DFT results

* strontium lead selenide Sr3PbSe4 (space group P4/mmm, tetragonal): TM average volume per atom 30.0 A^3/atom
* Sr-Au-Al compound SrAu2Al (space group R-3m, rhombohedral): DFT-PBEsol average volume per atom 23.2 A^3/atom
* Bi3I4SbTe4 (space group P3m1, trigonal): HSE06+D3(BJ) average volume per atom 35.2 A^3/atom
* IrAl7 (space group Pmmm): r2SCAN+SOC average volume per atom 15.1 A^3/atom
* Ti-Zn-Al compound TiZnAl (space group Immm, orthorhombic): AM05 average volume per atom 15.0 A^3/atom
* Pb5Se4Te (space group C2/m, monoclinic), -0.75% uniaxial strain along [001]: GFN1-xTB (tight binding) average volume per atom 26.7 A^3/atom
* zinc telluride (space group F-43m, cubic): DFT-HSE06 average volume per atom 29.0 A^3/atom; vs lab value: volume = 28.22 Å³/atom (diffraction)
* Nb-V-Ni compound NbVNi2 (space group Imma, orthorhombic): HSE03 average volume per atom 13.0 A^3/atom
* ZrSn2O6 (space group P-31m): DFT-PBEsol average volume per atom 12.2 A^3/atom
* Ag2ZnSnTe4 (space group I-4): r2SCAN+SOC average volume per atom 32.2 A^3/atom
* hafnium zirconium bromide HfZr3Br8 (space group R3m, rhombohedral): r2SCAN+D3(BJ) average volume per atom 24.7 A^3/atom
* Hf2NbC3 (space group P-3m1), +0.8% uniaxial strain along [0001]: DFT-HSE06 average volume per atom 12.0 A^3/atom
* copper zinc gallium sulfide CuZn2GaS4 (space group I-4, tetragonal): HISS average volume per atom 19.1 A^3/atom; vs lab value: CuZn2GaS4 (I-42m): volume = 19.03 Å³/atom (299 K, diffraction)
* Cu-In compound Cu2In (space group Cmcm, orthorhombic): DFT-PBEsol average volume per atom 14.7 A^3/atom
* tungsten titanium boride W2TiB2 (space group P4/mbm, tetragonal): LAK average volume per atom 11.5 A^3/atom
* hafnium indium sulfide Hf2InS (space group R3m, rhombohedral): PET-MAD-S 1.6 (machine-learned potential) average volume per atom 19.8 A^3/atom
* Ti-Re compound Ti5Re3 (space group P4/mmm, tetragonal): r2SCAN-L average volume per atom 15.8 A^3/atom
* scandium selenide Sc2Se (space group I4/mmm, tetragonal): r2SCAN+SOC average volume per atom 19.4 A^3/atom
* CCrNTi (space group R3m, rhombohedral), at 7.5 GPa: DFT-r2SCAN average volume per atom 9.2 A^3/atom
* Re-Ga compound ReGa (space group P213, cubic): DFT (LDA) average volume per atom 14.2 A^3/atom
* Ca-Zn-Pb compound CaZnPb (space group P63mc, hexagonal), at 0.5 GPa: SG4 average volume per atom 23.9 A^3/atom
* Bi3GaSe3Te3 (space group Pm, monoclinic): rVV10 average volume per atom 31.6 A^3/atom
* marcasite-type ruthenium dinitride: DFT-HSE06 average volume per atom 8.8 A^3/atom
* AsGa3P3Sb (space group R3m, rhombohedral): DFT-r2SCAN average volume per atom 23.1 A^3/atom
* BiGeTe3 (space group P-31m, trigonal): SCAN+rVV10 average volume per atom 33.9 A^3/atom
* Cu2GeHgS2Te2 (space group Fmm2, orthorhombic): DFT (LDA) average volume per atom 23.1 A^3/atom
* RhPt5 (space group Cmmm), +1.5% biaxial strain in the (010) plane: DFT-PBEsol average volume per atom 14.9 A^3/atom
* titanium niobium tungsten nitride TiNbW2N4 (space group Amm2, orthorhombic): SG4 average volume per atom 10.0 A^3/atom
* scandium copper silver selenide Sc2CuAgSe4 (space group Cm, monoclinic), at 3 GPa: MS-B86bl average volume per atom 21.4 A^3/atom
* cadmoselite (cadmium selenide), at 2 GPa: DFT-r2SCAN average volume per atom 27.9 A^3/atom; vs lab value: CdSe (P63mc) at ambient pressure: volume = 28.05 Å³/atom (diffraction)
* Cd3Mg2S2Te3 (space group Imm2, orthorhombic): DFT-PBEsol average volume per atom 29.4 A^3/atom
* C4HfSiTa2 (space group P3m1, trigonal): DFT-PBEsol average volume per atom 13.4 A^3/atom